{"compound": "moissanite-6H (silicon carbide)", "system": "+3% biaxial strain in the (11-20) plane", "method": "PBEsol", "remark": "without LO-TO splitting", "highest-frequency Γ mode without LO–TO splitting [cm⁻¹]": 870, "experimental value": "unstrained SiC (3C (zinc blende), F-43m): highest zone-centre phonon 797.5 cm⁻¹ (292 K, FTIR reflectance)"}